Computed values

Compound & Space group & Case & Theory & V/N [A^3/atom] & observed \\
\hline
KNbO3 & P4mm & - & HSE & 13.0 & volume = 12.98 Å³/atom (diffraction) \\
W₂MoAl & No. 131 & - & PET-OMAD-S (machine-learned potential) & 15.1 & - \\
Hf₂N₂S & No. 71 & uniaxially strained by -3.6% along [010] & PET-OMat-S (machine-learned potential) & 16.5 & - \\
Sr2IrPtC2 & Pmmm & - & HSE & 19.9 & - \\
CuAl & No. 131 & - & r²SCAN & 13.2 & CuAl (C2/m): volume = 14.03 Å³/atom (diffraction) \\
In₂Se & No. 164 & (112̄0) biaxial strain, ε = -0.5% & HSE & 27.9 & - \\
MgAs2O6 & P-31m & -2.4% uniaxial strain along [11-20] & TPSS & 10.2 & - \\
zinc-blende CdS & F-43m & - & GGA-PBEsol & 24.9 & volume = 24.81 Å³/atom (diffraction) \\
PtSi & No. 129 & - & HSE & 14.3 & PtSi (Pnma): volume = 14.95 Å³/atom (diffraction) \\
δ-TiN & - & - & r²SCAN & 9.5 & volume = 9.49 Å³/atom (diffraction) \\
full-Heusler NbFe₂Al & No. 225 & (110) biaxial strain, ε = +1% & SevenNet-l3i5 (machine-learned potential) & 13.1 & - \\
Cd5ZnTe4Se2 & Cm & - & Stillinger-Weber (force field) & 30.8 & - \\